K2B2ZrO6 (R-3m): calculated and measured properties

Lattice constant c. Measurements give 17.518 Å (diffraction). Calculations give 17.45 Å with r²SCAN, 17.78 Å with HSE and 17.94 Å with GGA-PBE.

Volume. Experiment gives 12.83 Å³/atom (diffraction). Calculations give 12.61 Å³/atom with r2SCAN+rVV10, 13.42 Å³/atom with GGA-PBE, 12.85 Å³/atom with r²SCAN, 13.71 Å³/atom with MACE-MPA-0 (machine-learned potential), 13.21 Å³/atom with B3PW91, 12.79 Å³/atom with GGA-PBEsol, 12.79 Å³/atom with optB88-vdW and 13.06 Å³/atom with HSE.

Lattice constant a. Measurements give 5.283 Å (diffraction structure determination). Calculations give 5.292 Å with HSE, 5.297 Å with r²SCAN and 5.34 Å with GGA-PBE.